compound, symmetry, case, method, result, experimental value
Cs3AgTe2, R-3m, -, r²SCAN+rVV10, theoretical density 4.34 g cm⁻³; signed distance to the hull of all other phases (positive above) 35 meV/atom; cohesive energy 2.73 eV/atom, -
BeMnCl4, Cmcm, -, r²SCAN+U+rVV10, maximum on-site magnetic moment 4.46 μ_B; magnetization 0.00 T; energy gain of the FM state over the most stable alternative spin configuration -2 meV per magnetic atom, -
Sr2CrRuO6, R-3, -, PBE+U, magnetic moment per atom 0.0 μB per atom, -
iron(II) pyroborate, P-1, -, PBE, E_f -1.7 eV/atom, -
Cu3MnSeS3, R3m, -, r²SCAN+rVV10, E_f -0.4 eV/atom, -
Rb2KNaS4, C2, -, r²SCAN+rVV10, magnetic moment per atom 0.0 μB per atom, -
CsTi2ICl4, C2/m, -, r²SCAN+rVV10, theoretical density 3.55 g cm⁻³; signed distance to the hull of all other phases (positive above) 83 meV/atom; cohesive energy 3.95 eV/atom, -
Na2AgBr3, P-3m1, -, optB86b-vdW, E_f -1.2 eV/atom, -
V2FePd3, Cmmm, -, r2SCAN, maximum on-site magnetic moment 3.16 μ_B; magnetization 0.00 T; spin polarization ratio at the Fermi energy (absolute value) 0.0 %, -
PbB2O3F2, P31m, -, PBEsol, magnetic moment per atom 0.0 μB per atom, -
V2TcO5, C2/c, -, r²SCAN+U, E_f -2.2 eV/atom, -
V8O7F2, R-3m, -, r²SCAN+U+rVV10, mean atomic volume 11 Å^3/atom, -
Ge, P43212, -, PBE, E_f 0.1 eV/atom, -
Ba3VO3(BO3), P-1, -, r²SCAN+U, E_f -2.9 eV/atom, -
Rb2PaTaO6, Fm-3m, -, r²SCAN+U, theoretical minimum direct band gap 3.47 eV, -
Mn2FeTaO6, R3, -, r2SCAN, maximum on-site magnetic moment 4.06 μ_B; magnetization 0.53 T; energy gain of the FM state over the most stable alternative spin configuration -177 meV per magnetic atom, -
CaEuRu4P4, P4/mmm, -, r2SCAN, theoretical density 7.14 g cm⁻³; signed distance to the hull of all other phases (positive above) -1 meV/atom; cohesive energy 5.35 eV/atom; electronic density of states at the Fermi level N(E_F) 0.33 per eV per atom, -
L10 CuAu, P4/mmm, -, the RPA on formation and cohesion (on PBEsol's orbitals), RPA atomization energy per atom 3.29 eV/atom; formation energy in the random phase approximation -0.08 eV/atom, "formation enthalpy = -18 kJ/mol (at 320 K, by liquid tin solution calorimetry)"
Sr3CrO5, Pmmm, -, r²SCAN+U+rVV10, magnetic moment per atom 0.0 μB per atom, -
thallium(III) oxychloride, P4/nmm, -, r2SCAN, theoretical VBM–CBM gap 0.0 eV, -
TlAuF4, P4/mbm, start: r²SCAN, G0W0 from r²SCAN, G0W0-corrected r2SCAN minimum direct band gap 4.63 eV; G₀W₀/r²SCAN gap difference E_g(direct) − E_g(fundamental) 0.47 eV, -
dicarbon monofluoride, P-3m1, -, r²SCAN+rVV10, theoretical density 3.33 g cm⁻³; cohesive energy 6.06 eV/atom, -
potassium monoferrite, I-4, -, r²SCAN+U, theoretical density 3.46 g cm⁻³; signed distance to the hull of all other phases (positive above) 139 meV/atom, -
bismuth oxysulphide, Pnma, -, r²SCAN+rVV10, E_f -1.1 eV/atom, -